Simulation summary

Calculations on BiLi₂AsO₆ (C2, #5) with sX-LDA yield an average electron effective mass of 0.49 m0. Calculations on FeCoSn₂Si₂ (iron cobalt tin silicide) (C2, #5) with DFT-PBEsol yield an average nearest-neighbor distance around Sn (CN = 15) of 2.949 Å and an average nearest-neighbor distance around Si (CN = 15) of 2.937 Å. With TPSS, we obtain for the Ru-Al compound RuAl (P4₂/mmc, #131) a cell volume per atom of 14.1 A^3/atom. When RuAl (Pm-3m) is measured, the volume is 13.39 Å³/atom (diffraction). Calculations on PdAgO₂ (palladium silver oxide) (P2/m, #10) with Hartree-Fock yield a cell volume per atom of 13.7 A^3/atom. With PBEsol+SOC, we obtain for the Y-Ir-Ga compound Y₂Ir₃Ga (R3̄m, #166) a density of states within about 0.4 eV of the Fermi energy of 0.679 states/eV per atom. Calculations on CsSbS₂ (R3̄m, #166) with hybrid DFT (HSE06) yield a calculated energy band gap of 1.30 eV. With GFN1-xTB (tight binding), we obtain for Ga3Al2P5 (I-4m2) a cell volume per atom of 22.0 A^3/atom. With HISS, we obtain for Ag₂LaGeSi (I4mm, #107) a density of states within about 0.2 eV of the Fermi energy of 0.189 states/eV per atom. With PET-OMAD-S+D3(BJ) (machine-learned potential), we obtain for Pb₂MgI₆ (lead magnesium iodide) (P3̄1m, #162) a Hill shear modulus of 7.65 GPa, an E_Hill of 20.16 GPa, an elastic stiffness constant C11 of 32.35 GPa, an elastic stiffness constant C12 of 12.73 GPa, an elastic stiffness constant C13 of 12.49 GPa and an elastic stiffness constant C33 of 27.29 GPa. With r2SCAN+D4, we obtain for CdZn₂S₃ (cadmium zinc sulfide) (Cc, #9) (pressure: 8 GPa) an orientationally averaged electronic relative permittivity εr,∞ of 5.506 and a directionally averaged long-wavelength refractive index of 2.346. Calculations on the Sc-La-Pt-Al compound ScLaPt₂Al₂ (P3̄m1, #164) (pressure: 4 GPa) with DFT (r2SCAN) (remark: without LO-TO splitting) yield a highest Γ-point phonon frequency of 345 cm⁻¹. Calculations on Rb2AgAlBr6 (Fm-3m) (on the lattice of Rb2AgAlCl6) with DFT-PBEsol (remark: doubtful) yield a static dielectric constant ε0 of 8.1. With DFT (r2SCAN), we obtain for Zr₃Ti₃C₄ (zirconium titanium carbide) (C2, #5) a cell volume per atom of 13.8 A^3/atom. Calculations on CuRb₂Br₃Cl (Amm2, #38) with MACE-MPA-0 (machine-learned potential) (remark: not the ground state) yield a formation energy of -1.35 eV atom⁻¹. Calculations on LaPtCu4 (P-6m2) with DFT (r2SCAN) yield a ρλ along the c-axis of 9.742 10⁻¹⁶ Ω m². Calculations on AuO2F6 (P-1) (at 1 GPa) with r2SCAN+D3(BJ) yield a maximum first-shell bond length around oxygen of 1.135 Å and a (V − V0)/V0 of -4.515 %. With rev-vdW-DF2, we obtain for SnSiGe₂ (R3m, #160) (+1.5% (0001) biaxial strain) a density of states within about 0.2 eV of the Fermi energy of 0.066 states/eV per atom, an E_strained − E_unstrained of 4.506 meV/atom and an average of the two in-plane principal stresses (tension taken as positive) of 1.850 GPa. With hybrid DFT (HSE06), we obtain for KNaSr₂Br₆ (potassium sodium strontium bromide) (R3, #146) a calculated lowest direct band-gap energy E_dir of 5.672 eV. Calculations on Al₄GaP₄Sb (R3m, #160) with DFT (LDA) (remark: doubtful: the gap is so narrow that the bands may be crossed or inverted) yield a calculated energy band gap of 0.05 eV. With hybrid DFT (HSE06), we obtain for MgHgO₂ (magnesium mercury oxide) (R3̄m, #166) (uniaxial [0001] strain of +2.4%, laterally clamped) a calculated energy band gap of 3.06 eV. Calculations on the Ta-Ir compound Ta₃Ir (Pm3̄n, #223) with MS2 yield a density of states within about 0.2 eV of the Fermi energy of 0.424 states/eV per atom. With DFT (r2SCAN), we obtain for NiCo₂Si₂ (nickel cobalt silicide) (P3m1, #156) a density ρ of 6.685 g/cm3, a mean nearest-neighbour distance of 2.275 Å, a cell parameter a of 3.751 Å, a c of 4.744 Å and a mean first-shell distance at the Si site of 2.410 Å. Calculations on CaAg2S2 (I4/mmm) with WC yield an average electron effective mass of 0.14 m0. With DFT (r2SCAN), we obtain for the Pd-Ni-Zn-Cd compound Pd₂Ni₄ZnCd₅ (I4/mmm, #139) (pressure: 6 GPa) a density of states within about 0.4 eV of the Fermi energy of 0.375 states/eV per atom. With DFT-PBEsol, we obtain for ZnCdGa₄O₈ (zinc cadmium gallium oxide) (C2/m, #12) a formation energy of -1.69 eV atom⁻¹. Calculations on 1T-SnS₂ (uniaxial [112̄0] strain of +2.4%, laterally clamped) with DD-RSH-CAM yield a calculated lowest direct band-gap energy E_dir of 2.826 eV. In experiments on unstrained SnS2 (P-3m1), the smallest direct gap is 2.88 eV (optical measurement). With hybrid DFT (HSE06), we obtain for AlGaTe₃ (aluminum gallium telluride) (Cc, #9) (-2% (100) biaxial strain) (remark: without LO-TO splitting) a highest Γ-point phonon frequency of 348 cm⁻¹. Calculations on La2ZrTiGe2 (Immm) with DFT-PBEsol yield a cell volume per atom of 23.3 A^3/atom. With DFT (r2SCAN), we obtain for marcasite-type RuN₂ (pressure: 6 GPa) a density of states within about 0.2 eV of the Fermi energy of 0.329 states/eV per atom. With DFT-PBEsol, we obtain for Ba₃FeBi₂O₉ (barium iron bismuth oxide) (P3̄m1, #164) a cell volume per atom of 14.7 A^3/atom. With PBEsol+D3(BJ), we obtain for Ba₂N (barium nitride) (P4/nmm, #129) a density of states within about 0.2 eV of the Fermi energy of 0.597 states/eV per atom. Calculations on stannite ZnCu₂SiTe₄ (I4̄2m, #121) (biaxially strained by +2.4% in the (100) plane, cell otherwise fixed) with DFT-PBEsol yield an E_strained − E_unstrained of 11.38 meV/atom and an average of the two in-plane principal stresses (tension taken as positive) of 2.769 GPa.